delta-AuSn (space group P63/mmc), Mg substituting for Sn, 1 in 16 by PBEsol -> DOS within ~0.4 eV of E<sub>F</sub> 0.323 states/eV per atom
intermetallic Mg<sub>3</sub>Y<sub>2</sub>(110) slab (space group P4/mmm), 10.5 Å film by r2SCAN -> work function 3.62 eV
D019 Fe3Ga (space group P63/mmc), Ru substituting for Fe, 1 in 18 by PBEsol -> energy of substitution 0.31 eV
Hg2Zn4SeTe5 (space group P3m1), neutral Te vacancy (site 2 of 5), 48-atom cell, from the pure elements by HSE06 -> defect formation energy 1.88 eV
AlRbC<sub>2</sub>O<sub>6</sub> (space group R-3), neutral aluminum-site vacancy, 40-atom cell by AM05 -> total spin magnetic moment of the cell 3.001 μ_B, maximum spin magnetic moment on a single atom 0.257 μ_B
6R-TaSe2 (space group R3m), As substituting for Se (site 1 of 4), 1 in 16 by SCAN+rVV10 -> energy of substitution 1.07 eV
magnesium zinc oxide (MgZn<sub>2</sub>O<sub>3</sub>) (space group Cc), (010) slab, 4.8 Å film by HSE06 -> EA 2.95 eV
HgTeCl (space group P-1), atomically thin sheet, 1 layer by r2SCAN+D3(BJ)+SOC -> ionization potential (IP) 5.59 eV
intermetallic V<sub>3</sub>CrMn (space group Cmcm) by PET-OMat-S (machine-learned potential) -> formation enthalpy -0.18 eV atom⁻¹
FeB4 (space group Pnnm), (010) surface, 10.5 Å film by r2SCAN -> calculated energy gap 0.00 eV; vs measured: bulk FeB4 (Pnnm): band gap = 0 eV (a metal, no gap)
intermetallic SrMgAuAg (space group R3m) by r2SCAN -> DOS within ~0.4 eV of E<sub>F</sub> 0.416 states/eV per atom
zirconium niobium tin sulfide (ZrNbSn<sub>2</sub>S<sub>8</sub>) (space group Pm), indium-for-tin substitution (site 2 of 2), 1 in 8 by HSE06+D3(BJ) -> energy of substitution -0.32 eV
TiSiO4 (space group P-421m), (001) surface, 5.7 Å film by TASK -> EA 4.36 eV
intermetallic CaNi<sub>3</sub>Al<sub>2</sub> (space group P6/mmm) by PBEsol -> DOS within ~0.4 eV of E<sub>F</sub> 0.454 states/eV per atom
Nb2IrCo3 (space group P63/mmc), (10-10) surface, 4.1 Å film by r2SCAN -> calculated energy gap 0.00 eV
copper bismuth selenide (Cu<sub>3</sub>BiSe<sub>4</sub>) (space group Pmm2) by HSE06 -> DOS within ~0.4 eV of E<sub>F</sub> 0.436 states/eV per atom